DFT results

face-centered cubic iridium by DFT-PBE => V/N 14.5 Å^3/atom; vs measured: volume = 14.15 Å³/atom (diffraction)
CuAu-ordered InGaP2 [P-4m2] by DFT-PBEsol => formation energy per atom -0.28 eV/atom
Hf3ZrC4 [Pm-3m] by DFT-r2SCAN => DOS near E_F (about ±0.4 eV) 0.123 states/eV per atom
disilicon dinitride oxide [#36], under an applied pressure of 8 GPa by DFT-PBEsol => lattice constant a 8.748 Å, lattice constant b 5.341 Å, lattice parameter c 4.766 Å, volumetric mass density 2.989 g cm⁻³, nearest-neighbor distance averaged over all atoms 1.660 Å, minimum first-shell distance around O 1.626 Å; vs measured: Si2N2O (Cmc21): a = 8.843, b = 5.473, c = 4.835 Å (on the paper's own axes); Si2N2O (sinoite, Cmc21) at ambient pressure: density = 2.84 g/cm³ (calculated from X-ray cell)
BaCd2Sb2 [P-3m1] by DFT-PBEsol => volumetric mass density 6.396 g cm⁻³, nearest-neighbor distance averaged over all atoms 2.995 Å, lattice constant a 4.771 Å, lattice parameter c 7.977 Å, average distance from the Sb site to its 4 nearest neighbors 2.901 Å; vs measured: a = 4.77, c = 8.08 Å (single crystal, single-crystal X-ray diffraction)
Re2Nb [#139] by DFT-PBEsol => formation energy per atom -0.01 eV/atom
Pt2Si [I4/mmm] by DFT (LDA) => DOS near E_F (about ±0.2 eV) 0.244 states/eV per atom, mean magnitude of the group velocity on the Fermi surface 10.69 10⁵ m/s
rock-salt titanium nitride, (110) biaxial strain, ε = +1% by DFT-r2SCAN => calculated electronic band gap 0.00 eV; vs measured: unstrained TiN (rock-salt (B1), Fm-3m): band gap = 0 eV (a metal, no gap)